Computed values

CaTl2Si2 (space group P4mm, No. 99), biaxial ε∥ = +1%, (110) plane
functional: SevenNet-0 (machine-learned potential)
average volume per atom: 31 Å3/atom

SnSiO4 (space group Cc), +2.4% uniaxial strain along [010], other dimensions held
functional: LAK
computed energy gap: 3.6 eV

AlN (space group Fm-3m), +1% biaxial strain in the (111) plane
functional: DFT-PBEsol
average volume per atom: 8 Å3/atom
measured: unstrained AlN (P63mc): volume = 10.43 Å³/atom (diffraction)

wurtzite aluminum antimonide
functional: WC
frequency of the lowest Γ-point optical mode (negative values denote imaginary frequencies): 45.20 cm-1

In5Sn (space group R32, No. 155), +2% equibiaxial strain in (0001), other strain components zero
functional: PBE+SOC
remark: doubtful: the k-mesh, or the interpolation on it, may be too coarse
density of states within about 0.2 eV of the Fermi energy: 0.532 states/eV per atom

Al3PAs2 (space group P3m1)
functional: MS2
directionally averaged hole effective mass (harmonic mean): 0.320 mₑ

SnWO5 (space group Pm), +1.2% uniaxial strain along [100]
functional: SevenNet-0 (machine-learned potential)
elastic strain energy: 1.059 meV/atom
stress along the uniaxial loading direction (positive for tension): 1.871 GPa

TiMoCoAl (space group Pmmm, No. 47), +3% equibiaxial strain in (010), other strain components zero
functional: PET-OMat-S (machine-learned potential)
remark: without LO-TO splitting
highest-frequency Γ mode without LO–TO splitting: 334 cm-1

NiHf2 (space group Fm-3m)
functional: DFT-PBE
average volume per atom: 20 Å3/atom
measured: NiHf2 (I4/mcm): volume = 17.95 Å³/atom (diffraction)

Cr2CoPd (space group P4/mmm)
functional: DFT-PBE
remark: doubtful
density of states within about 0.2 eV of the Fermi energy: 1.199 states/eV per atom
average Fermi velocity: 2.345 10⁵ m/s

ordered Ge0.25Si0.75 (space group R3m, No. 160), biaxial ε∥ = +3%, (0001) plane
functional: Tersoff (force field)
remark: without LO-TO splitting
highest-frequency Γ mode without LO–TO splitting: 496 cm-1
measured: Ge0.25Si0.75 (diamond-type random alloy, Fd-3m): highest zone-centre phonon = 502 cm⁻¹ (film, 300 K, Raman scattering)

AuCuSn2 (space group P-3m1)
functional: PW91
average volume per atom: 22 Å3/atom